Task: estimate the LDA result for NTiV [P3m1].
Answer: density of states within about 0.2 eV of the Fermi level 0.421 states/eV per atom and mean Fermi velocity 2.180 10⁵ m/s

Task: estimate the LDA result for Mg4PdAg [P4/mmm] (remark: without LO-TO splitting).
Answer: highest zone-center phonon frequency 301 cm⁻¹

Q: What does r2SCAN+SOC give for hexagonal close-packed Ni ([1-100], [11-20] shear strain component = +3%)?
A: The net magnetic moment is 0.68 μB per atom.
As measured, unstrained Ni (Fm-3m) has a saturation moment per atom of 0.6 μB (bulk value).

Q: What does PBEsol give for Cu3Ni4 [R3] (cell parameters taken from Pt4Cu3)?
A: The density of states within about 0.2 eV of the Fermi level is 1.381 states/eV per atom, the spin polarisation near the Fermi level is -65.76 % and the largest spin moment on one atom is 0.526 μB.

Task: estimate the r2SCAN result for Ge3Ni4Ti [Im-3m].
Answer: volume 12.5 Å³ per atom

Q: What does SevenNet-0 (machine-learned potential) give for Mg2ZrCu [P4/mmm] (remark: doubtful: it relaxed to a cell whose proportions differ from the given one's by over 8%)?
A: The lowest optical phonon at the zone centre (negative if imaginary) is 69.79 cm⁻¹.

Q: What does r2SCAN give for BMg3N3 [P4/mmm]?
A: The volume is 10.7 Å³ per atom.
In the lab, BMg3N3 (P63/mmc) shows a volume of 12.46 Å³/atom (diffraction).

Task: estimate the HSEsol result for ordered Ge0.1Si0.9 [R3m].
Answer: mean electron effective mass 0.25 electron masses